## Mo₂SeTe₃ [P3m1], ε_[0001] = +1%, uniaxial
vdW-DF2 results
calculated minimum direct band gap: 0.649 eV

## MgZn₂Se₃ [Imm2]
LAK results
electron band mass: 0.18 m0

## GeSiO₄ [I4̄], +0.75% (110) biaxial strain
LDA results
calculated bandgap energy: 4.29 eV

## HfSeTe [C2/m], -0.5% uniaxial strain along [010]
PBE+D3(BJ) results
electronic density of states at the Fermi level N(E_F): 0.148 states/eV per atom
elastic strain energy: 0.183 meV per atom
σ (uniaxial, tension positive): -0.378 GPa

## IrCuAl [C2/m], 2 GPa
r²SCAN results
distance from Ir to its farthest first-shell neighbor: 3.005 Å
volume change: -0.989 %

## ZrTiO₄ [P4̄m2]
HSE results
calculated bandgap energy: 3.89 eV
expt.: ZrTiO4 (alloy, Pbcn): band gap = 3.65 eV (diffuse reflectance at room temperature)

## K2PtBr4 [P4/mmm], +0.8% biaxial strain in the (001) plane
GGA-PBE results
relative change in the (001) interplanar spacing: -0.430 %

## Ni₄Ag₅Sn₃ [P3m1]
GGA-PBE results
remark: doubtful: it includes the strain energy of another functional's geometry
ΔE_f: 0.12 eV per atom

## CsRbPb₂Br₆ [P4/mmm]
GGA-PBE results
calculated bandgap energy: 1.67 eV

## In₄TeSe₂S [P3m1]
r2SCAN+D3(BJ) results
remark: doubtful: it includes the strain energy of another functional's geometry
ΔE_f: -0.61 eV per atom

## CaZn₂P₂ [P3̄m1], +1% (0001) biaxial strain
PET-MAD-S 1.6 (machine-learned potential) results
elastic strain energy: 1.900 meV per atom
average in-plane stress (tensile positive): 1.561 GPa

## InAlAsBi [Pmm2], +1.2% shear strain between [010] and [001]
GGA-PBEsol results
elastic strain energy: 0.373 meV per atom
shear stress τ: 0.336 GPa